Calculated properties

formula, space group, theory, remark, result, experiment
CuAu2NbTe4, No. 111, an optimally tuned hybrid with spin-orbit coupling, -, calculated band gap E_g 1.3 eV, -
La3ScO6, No. 148, DFT-HSE06, -, calculated E_g (direct) 5.63 eV; calculated density 5.64 g/cm3; energy relative to the most stable decomposition products 32 meV atom⁻¹, -
InN, F-43m, DFT-r2SCAN, -, calculated density 6.85 g/cm3; energy relative to the most stable decomposition products 13 meV atom⁻¹; cohesive energy 3.68 eV/atom; DOS at E_F 0.00 per eV per atom, "density = 6.97 g/cm³ (cubic, X-ray); InN (P63mc): cohesive energy = 3.86 eV per atom (heats of formation)"
ScMoSi, No. 189, DFT-r2SCAN, the magnetic order is undecided, largest atomic magnetic moment 0.56 μ_B; saturation magnetic polarisation J_s 0.17 T; magnitude of the spin polarization at the Fermi level 28 %; magnetic energy difference ΔE = E_other − E_FM (lowest-energy other order) 3 meV per magnetic atom, -
TiFe5, No. 65, DFT-r2SCAN, -, magnetic moment 1.7 μB per atom, -
La2Co3, Cmce, DFT-r2SCAN, -, E_form 0.0 eV/atom, -
Sr2Bi, I4/mmm, DFT-r2SCAN, -, calculated density 5.38 g/cm3; energy relative to the most stable decomposition products 24 meV atom⁻¹; cohesive energy 2.90 eV/atom; DOS at E_F 0.30 per eV per atom, "density = 5.75 g/cm³ (La2Sb type, X-ray diffraction)"
CsCl-type MnNi, -, DFT-r2SCAN, -, mean atomic volume 12 Å3/atom, volume = 13.23 Å³/atom (diffraction)